DFT results

Calculations on (CO2)3(BCl3) (space group R3) with r2SCAN+rVV10 yield a volume of 18.6 Å³/atom.

As measured, Zr (P63/mmc) has a volume of 23.28 Å³/atom (diffraction). Calculations on α-Zr (space group P6_3/mmc, No. 194) with r2SCAN yield a volume of 23.5 Å³/atom.

Calculations on MgWN2 (space group P63/mmc) with r2SCAN+rVV10 yield a volume of 9.6 Å³/atom.

Calculations on In3KO12Ta3W (space group R-3m, No. 166) with r2SCAN yield a volume of 14.7 Å³/atom.

With PBEsol, we obtain for C3Cr4 (space group C2/m, No. 12) a volume of 9.2 Å³/atom.

With r2SCAN, we obtain for Ag6Pd12Tl (space group R-3, No. 148) a volume of 15.9 Å³/atom.

Calculations on NiTe6Zr3 (space group P-31m, No. 162) with r2SCAN yield a volume of 27.0 Å³/atom.

Calculations on Ga2Se4Si (space group I222, No. 23) with r2SCAN+rVV10 yield a volume of 25.8 Å³/atom.

Calculations on KTiON (space group Pbca) with r2SCAN yield a volume of 16.4 Å³/atom.

With r2SCAN, we obtain for K3RhHfSb3F24 (space group Pmm2) a volume of 15.8 Å³/atom.

With r2SCAN+rVV10, we obtain for Al2SbAs (space group Pmn21) a volume of 25.8 Å³/atom.

When Al2O4Zn (Fd-3m) is measured, the volume is 9.44 Å³/atom (diffraction). With r2SCAN, we obtain for Al2O4Zn spinel a volume of 9.4 Å³/atom.